How well do first-principles methods describe Ni3Sn-type ZrNi3?

Density. Calculations give 8.65 g/cm³ with r2SCAN meta-GGA, 8.28 g/cm³ with BEEF-vdW, 8.42 g/cm³ with DFT (PBE) and 8.791 g/cm³ with DFT (PBEsol). In the lab it is 8.3 g/cm³.

Lattice constant c. Calculations give 4.267 Å with r2SCAN meta-GGA and 4.251 Å with DFT (PBEsol). Experiment gives 4.321 Å (Ni3Sn type, powder, X-ray diffraction).

Volume. Calculations give 12.62 Å³/atom with DFT (PBEsol), 13.4 Å³/atom with BEEF-vdW, 12.82 Å³/atom with EAM (force field), 13.07 Å³/atom with PET-OMat-S (machine-learned potential), 12.82 Å³/atom with r2SCAN meta-GGA, 13.2 Å³/atom with PW91 and 13.19 Å³/atom with DFT (PBE). Experiment gives 13.27 Å³/atom (diffraction) and 13.13 Å³/atom (diffraction).

Lattice constant a. Calculations give 5.236 Å with DFT (PBEsol) and 5.265 Å with r2SCAN meta-GGA. Experiment gives 5.309 Å (diffraction) and 5.327 Å (diffraction).